Calculated properties

Calculations on the Ni-Fe compound NiFe (P4_2/mmc) (initially P42/mmc) with SevenNet-l3i5 (machine-learned potential) yield a cell volume per atom of 11.2 Å³ per atom. When NiFe (P4/mmm) is measured, the volume is 11.49 Å³/atom (diffraction).

Calculations on Nb2Fe3Mo (R-3m) with hybrid DFT (HSE06) yield a cell volume per atom of 13.4 Å³ per atom.

Calculations on Ca2CoNi3 (C2/m) with DFT-PBEsol yield a cell volume per atom of 14.7 Å³ per atom.

Calculations on Ti2Mo2SSe7 (P3m1) with GFN1-xTB (tight binding) (remark: doubtful: it relaxed to a cell whose proportions differ from the given one's by over 8%) yield a cell volume per atom of 19.5 Å³ per atom.

With DFT (r2SCAN), we obtain for Cd4S2SeTe (C2) a cell volume per atom of 28.5 Å³ per atom.

Calculations on the Ta-Mo-Rh compound TaMoRh8 (Cmmm) with DFT (r2SCAN) yield a cell volume per atom of 14.3 Å³ per atom.

With HSE06+D3, we obtain for stibnite Sb2S3 a cell volume per atom of 24.6 Å³ per atom. When it is measured, the volume is 24.30 Å³/atom (diffraction).

With DFT (r2SCAN), we obtain for scandium platinum sulfide (Sc6PtS2) (P-62m) a cell volume per atom of 19.0 Å³ per atom.

With DFT-PBEsol, we obtain for Sr2MgSO6 (Fm-3m) a cell volume per atom of 10.6 Å³ per atom.

Calculations on strontium iron aluminum selenide (SrFeAlSe4) (P4/nbm) (under 3 GPa pressure) with PET-OMat-S (machine-learned potential) yield a cell volume per atom of 25.1 Å³ per atom.

With GFN1-xTB (tight binding), we obtain for Bi2Te3 (P-3m1) a cell volume per atom of 30.1 Å³ per atom. When Bi2Te3 (R-3m) is measured, the volume is 33.87 Å³/atom (diffraction).

With BLYP+D3(BJ), we obtain for SrCuSF (P4/nmm) a cell volume per atom of 16.8 Å³ per atom. In the lab, SrCuSF (P4/nmm) shows a volume of 16.94 Å³/atom (diffraction).

With DFT (r2SCAN), we obtain for SrCaPt6In4 (P6/mmm) a cell volume per atom of 20.6 Å³ per atom.

Calculations on Cd4Sb2S (I4/mmm) with DFT (r2SCAN) yield a cell volume per atom of 27.8 Å³ per atom.

Calculations on D022 NbAl3 (I4/mmm) (-1% biaxial strain in the (110) plane) with DFT-PBEsol yield a cell volume per atom of 15.4 Å³ per atom.

With r²SCAN+rVV10, we obtain for MgPd3 (P63/mmc) a cell volume per atom of 15.1 Å³ per atom.